According to PBEsol, MoCu in P21/m has an electron-phonon coupling constant λ of 0.336 and an electrons' mean free path at 300 K of 8.351 nm.

According to r²SCAN, α-Ti in P6_3/mmc (-2.4% uniaxial deformation along [1-100], cell otherwise fixed) has an electron-phonon coupling constant λ of 0.579 and an electrons' mean free path at 300 K of 2.897 nm. Measurements on unstrained Ti (hcp, P63/mmc) find an electron–phonon coupling constant of 0.38.

At the r²SCAN level, Ti2TaNbC4 in Pmm2 shows an electron-phonon coupling constant λ of 0.569 and an electrons' mean free path at 300 K of 5.612 nm.

According to r²SCAN, IrCu7 in Fm-3m has an electron-phonon coupling constant λ of 0.155 and an electrons' mean free path at 300 K of 16.45 nm.

At the r²SCAN level, ReB2-type RuB2 in P63/mmc (remark: doubtful: two programs disagree under PBEsol) shows an electron-phonon coupling constant λ of 0.567. In experiments on RuB2 (Pmmn), the electron–phonon coupling constant is 0.37 (polycrystal, by McMillan's formula, McMillan formula).

At the r²SCAN level, RuPt in Pmma shows an electron-phonon coupling constant λ of 0.686 and an electrons' mean free path at 300 K of 2.812 nm.

According to PBEsol, C54 TiSi2 in Fddd has an electron-phonon coupling constant λ of 0.268 and an electrons' mean free path at 300 K of 12.51 nm.

At the r²SCAN level, CoNi2CuAl4 in Pmmm shows an electron-phonon coupling constant λ of 0.307 and an electrons' mean free path at 300 K of 11.44 nm.

According to PBEsol, VMo3 in Fm-3m (in the NbMo3 lattice) has an electron-phonon coupling constant λ of 0.289 and an electrons' mean free path at 300 K of 13.44 nm.

At the r²SCAN level, Cu5Sn in F-43m shows an electron-phonon coupling constant λ of 0.684 and an electrons' mean free path at 300 K of 5.851 nm.

At the PBEsol level, Ti2Si in Immm (on the lattice of Ti2Ga) shows an electron-phonon coupling constant λ of 0.435 and an electrons' mean free path at 300 K of 3.977 nm.

At the r²SCAN level, Y2InSi in Amm2 shows an electron-phonon coupling constant λ of 0.331 and an electrons' mean free path at 300 K of 5.589 nm.

According to r²SCAN, CdZr3N in Pmmm (in the MgZr3N lattice) has an electron-phonon coupling constant λ of 0.373 and an electrons' mean free path at 300 K of 4.676 nm.

At the r²SCAN level, HfTaW4 in Cmmm (in the TiTaW4 lattice) shows an electron-phonon coupling constant λ of 0.259 and an electrons' mean free path at 300 K of 15.19 nm.

According to r²SCAN, AgPtSb in F-43m (remark: doubtful: two programs disagree under PBEsol) has an electron-phonon coupling constant λ of 1.119.

At the r²SCAN level, Hf4AgGaN2 in P-6m2 (remark: doubtful) shows an electron-phonon coupling constant λ of 0.536.

According to PBEsol, Mo2SnP in Pmn2_1 (in the Mo2AsP lattice) has an electron-phonon coupling constant λ of 0.653 and an electrons' mean free path at 300 K of 2.997 nm.

At the r²SCAN level, Ca2GeAl in Cmcm shows an electron-phonon coupling constant λ of 0.599 and an electrons' mean free path at 300 K of 4.210 nm.

According to r²SCAN, Zr2TaCN in C2 (on the lattice of Zr2VCN) has an electron-phonon coupling constant λ of 0.311 and an electrons' mean free path at 300 K of 7.098 nm.

At the r²SCAN level, ZrRuNiZn in F-43m shows an electron-phonon coupling constant λ of 0.110 and an electrons' mean free path at 300 K of 18.54 nm.

At the PBEsol level, RhPtZnCd in Pmmm (in the RhPtZnIn lattice) shows an electron-phonon coupling constant λ of 0.219 and an electrons' mean free path at 300 K of 15.45 nm.

According to r²SCAN, Ir2CuZn4 in Cmmm has an electron-phonon coupling constant λ of 0.167 and an electrons' mean free path at 300 K of 24.18 nm.

According to r²SCAN, ZrRh in Pnma has an electron-phonon coupling constant λ of 0.260 and an electrons' mean free path at 300 K of 7.872 nm.

According to r²SCAN, Zr6AgGa in Pm-3 has an electron-phonon coupling constant λ of 0.660 and an electrons' mean free path at 300 K of 3.988 nm.